DFT results

ScZn2SbO6 in No. 146, +2.4% [0001] uniaxial strain
functional: DD-RSH-CAM
computed smallest direct gap: 5.837 eV

CdZn4Se2Te3 in R3m, -1% uniaxial strain along [1-100]
functional: r²SCAN+D4
computed smallest direct gap: 0.644 eV

CdHgZn5S7 in No. 160
functional: HSEsol
computed smallest direct gap: 1.843 eV

BaCuSbSe3 in No. 11
functional: HSEsol
computed smallest direct gap: 1.364 eV

CdThF6 in Fm-3m
functional: PBEsol
computed smallest direct gap: 6.202 eV

Cd2HfSnO6 in R3
functional: LC-ωPBE
computed smallest direct gap: 9.089 eV

barium yttrium oxide in No. 63
functional: HSE06
computed smallest direct gap: 4.459 eV

MgLa2SnO6 in No. 148, +0.8% [0001] uniaxial strain
functional: PBEsol
computed smallest direct gap: 4.325 eV

Li2O in Fm-3m, +4.5% shear strain between [001] and [110]
functional: HSE06
computed smallest direct gap: 7.083 eV

K3AgCl4 in No. 65, in the K3NaCl4 lattice
functional: GW (G0W0@HSE06)
computed smallest direct gap: 6.088 eV

silica in No. 14, biaxial ε_∥ = -1.6%, (001) plane
functional: HSE06
computed smallest direct gap: 7.601 eV
expt.: unstrained SiO2 (P42/mnm): optical gap 8.75 eV (single crystal, 290 K, optical absorption threshold)

Ba2CaZnC4O12 in No. 6
functional: HSE06
computed smallest direct gap: 5.833 eV

potassium metatitanate in No. 44
functional: revM06
computed smallest direct gap: 7.066 eV

rock-salt zinc oxide in No. 225, -0.5% [001] uniaxial strain
functional: TPSS
computed smallest direct gap: 2.155 eV
expt.: unstrained ZnO (P63mc): band gap 3.37 eV (powder, 10 K, photoluminescence)

ordered GeS0.2Se0.6Te0.2 in No. 107
functional: SOGGA
remark: doubtful: the gap is so narrow that the bands may be crossed or inverted
computed smallest direct gap: 0.244 eV

LiS in P-6m2
functional: HSE06
computed smallest direct gap: 2.177 eV

Sc2AlN3 in No. 71, at 2 gigapascals
functional: HSE06
computed smallest direct gap: 2.873 eV

thorium(IV) phosphide in No. 166
functional: HSE06
computed smallest direct gap: 0.161 eV
expt.: Th3P4 (I-43d): band gap 0.44 eV (experimental value quoted from Schoenes et al.)

Ba2LaTaO6 in No. 12, biaxial ε_∥ = -1%, (001) plane
functional: GW (G0W0@HSE06)
computed smallest direct gap: 5.662 eV

B1 barium oxide, at 0.5 gigapascals
functional: LC-ωPBE
computed smallest direct gap: 8.465 eV
expt.: BaO (NaCl type, Fm-3m) at ambient pressure: smallest direct gap 3.98 eV (single crystal, 2 K, direct gap at X point)

ordered In0.75Ga0.25P0.75As0.25 in No. 6, biaxial ε_∥ = -2.25%, (001) plane
functional: r²SCAN50
computed smallest direct gap: 3.557 eV

C40 chromium disilicide in No. 180, at 5 gigapascals
functional: LDA
computed smallest direct gap: 0.510 eV
expt.: CrSi2 (P6222) at ambient pressure: smallest direct gap 0.67 eV (optical absorption)

Sr2TlIO6 in No. 146
functional: PBEsol
computed smallest direct gap: 2.304 eV

Tl2H2I3Br in No. 42
functional: r2SCAN
computed smallest direct gap: 2.347 eV

Cs4AuCuAs2 in No. 12, +0.75% [100] uniaxial strain
functional: HSE06
computed smallest direct gap: 1.702 eV

2H-tungsten diselenide
functional: MVS
computed smallest direct gap: 1.621 eV
expt.: smallest direct gap 1.62 eV (300 K, piezoreflectance)

ordered Mg0.25Zn0.75O in No. 47
functional: HSE06
computed smallest direct gap: 3.247 eV
expt.: Mg0.25Zn0.75O (alloy, P63mc): band gap 3.83 eV (film, optical absorption)

Be2C3 in No. 58, +2.4% [010] uniaxial strain
functional: HSE06
computed smallest direct gap: 3.032 eV

ordered Cd0.25Zn0.75Se0.25Te0.75 in No. 38, +1% biaxial strain parallel to (010), zero out-of-plane strain
functional: PBEsol
computed smallest direct gap: 0.736 eV

ordered W0.25Mo0.75S1.5Te0.5 in No. 156
functional: r²SCAN+SOC
computed smallest direct gap: 1.242 eV

CsTaO3 in R-3
functional: r2SCAN
computed smallest direct gap: 4.705 eV

Sr2AlNbO6 in P4/mmm
functional: HSE06
computed smallest direct gap: 2.533 eV